Simulation summary

Cs4H2FBr (Pmmm) was studied in PET-MAD-S 1.6 (machine-learned potential), where its atomic volume equals 36 A^3/atom.
A neutral P monovacancy (next to 3 As, 3 Nb and 2 Ta) in ordered Ta0.5Nb0.5As1.25P0.75 (Cm, no. 8) (supercell of 36 atoms) was studied in r²SCAN, where its calculated HOMO-LUMO energy gap ΔE_HL equals 0.000 eV.
Within HSE, a Pt dopant on an Ir site in rutile-type IrO2 (1 of 8 replaced) is found to have a substitution energy E_sub of 1.0 eV.
A Zr dopant on a Ni site (8-fold site) in intermetallic Ti3Ni4 (R-3, no. 148) (with 6.25% zirconium) was studied in r2SCAN+SOC, where its DOS within ~0.4 eV of E_F equals 0.867 states/eV per atom.
A Pb dopant on a Ge site in CaGe2MnO7 (C2, no. 5) (1 of 6 replaced) was studied in r²SCAN, where its substitution energy E_sub equals 3.5 eV.
Within GGA-PBEsol, pyrochlore Nd2O7Pt2 is found to have an a-axis length of 10.31 angstrom. Experiment gives it a = 10.404 Å (diffraction).
Cs2AgCuO4 (cesium silver copper oxide) (Amm2, no. 38) was studied in r²SCAN (remark: doubtful), where its m_e* equals 2.16 m₀.
Within BEEF-vdW, Re substituting for Cu (site 2 of 2) in Cu2ZnSnS4 (I-4) (1 in 8) is found to have a calculated HOMO-LUMO energy gap ΔE_HL of 0.000 eV.
Within HSE, NbS (niobium sulfide) (P3m1, no. 156) is found to have a DOS within ~0.4 eV of E_F of 0.484 states/eV per atom.
A neutral Sc-on-Hf antisite defect in ScHf3N2 (scandium hafnium nitride) (P-3m1, no. 164) (36-atom cell, chemical potentials of the pure elements) was studied in r2SCAN+D3(BJ) (remark: doubtful: it includes the strain energy of another functional's geometry), where its defect formation enthalpy ΔH_f equals 0.0 eV.
Within r²SCAN, HfS (I41md) is found to have an a-axis length of 3.399 angstrom, a length of lattice vector c of 11.85 angstrom, a crystallographic density D_x of 10.22 g cm⁻³, an average nearest-neighbor distance of 2.599 angstrom and a shortest interatomic contact of 2.599 angstrom.
SrBi2O4 (strontium bismuth oxide) (C2/m, no. 12) was studied in DSH, where its calculated max. energy gap near E_F equals 4.480 eV and its calculated HOMO-LUMO energy gap ΔE_HL equals 4.480 eV.
A neutral P monovacancy (site 3 of 4) in ordered InP0.875As0.125 (Pmmm, no. 47) (supercell of 32 atoms) was studied in r²SCAN, where its average outward displacement of the defect's nearest neighbors equals 0.134 angstrom and its maximum displacement of a host atom from its unrelaxed position equals 0.217 angstrom.
Within GGA-PBEsol, the (110) surface of ScPd2Pb (Fm-3m) (9.3 Å film) is found to have a DOS within ~0.2 eV of E_F of 0.613 states/eV per atom.
Within HISS, cubic Laves phase LaRh2 (remark: doubtful: the average over energy may be far from the value at the Fermi level itself, and can even change the other way) is found to have a DOS within ~0.4 eV of E_F of 0.390 states/eV per atom.
A neutral Nb monovacancy in NbSi (niobium silicide) (P213, no. 198) (supercell of 32 atoms) was studied in r²SCAN, where its DOS within ~0.4 eV of E_F equals 0.516 states/eV per atom.